DFT results

Formula, Space group, Case, Method, Remark, Volume [Å³/atom], experiment
Ti2Co, No. 140, -, DFT (PBEsol), -, 14.3, Ti2Co (Fd-3m): volume 12.70 Å³/atom (diffraction)
TiAg2Au, No. 139, -, r2SCAN meta-GGA, doubtful: it relaxed to a cell whose proportions differ from the given one's by over 8%, 17.1, -
YHSeS, No. 6, -, rVV10, -, 23.1, -
Cs2IrClBr5, No. 107, -, r2SCAN meta-GGA, -, 33.9, -
BaScPd2Ga2, No. 164, -, HSE06 hybrid DFT, -, 22.3, -
RhGaS, Pmn21, -1% uniaxial strain along [010], HISS, -, 15.9, -
La2Pt2Mg, No. 12, -, r2SCAN+SOC, -, 23.9, -
SnZnS2, P63mc, -, r2SCAN+rVV10, -, 23.3, -
plumbous oxide, No. 186, -, vdW-DF2, -, 24.1, "PbO (P4/nmm): volume 19.65 Å³/atom (30 K, diffraction)"
V3Mo3Ge2Si, No. 189, -, r2SCAN+SOC, -, 14.4, -
Sc2NbB6, P6/mmm, -, OFR2, -, 9.6, -
ordered Hf0.25Ti0.5Zr0.25N, No. 156, -, MACE-MPA-0 (machine-learned potential), -, 10.7, -
Sr2YAgS4, No. 10, -, r2SCAN+SOC, -, 24.4, -
WN2, Fd-3m, +1.2% biaxial strain in the (001) plane, r2SCAN meta-GGA, -, 26.0, unstrained WN2 (R-3m): volume 13.18 Å³/atom (diffraction)
magnesium selenide, No. 160, -, DFT-LDA, -, 25.3, -
Zr6PtZn, Pm-3, -, DFT (PBEsol), -, 19.7, -
HgPbS2, No. 115, pressurized to 1.5 GPa, DFT-LDA, -, 28.0, -
Ag2ScF5, No. 71, -, DFT-LDA, -, 13.4, -
ordered In0.6Ga0.2Al0.2As, No. 160, -, DFT (PBEsol), -, 26.0, -
Pt2AgS3, P-3m1, -, r2SCAN+SOC, -, 18.7, -
lanthanum indium oxide, No. 74, -, DFT (PBEsol), -, 14.0, "LaInO3 (Pnma): volume 13.97 Å³/atom (295 K, diffraction)"
carborundum, No. 24, (001) in-plane biaxial strain of -1%, DFT (PBEsol), -, 10.7, unstrained SiC (R3m): volume 10.33 Å³/atom (diffraction)
InGa2Sb3, No. 20, -, DFT (PBEsol), -, 30.5, -
BaMgAu2Al2, No. 164, -, r2SCAN+SOC, -, 23.0, -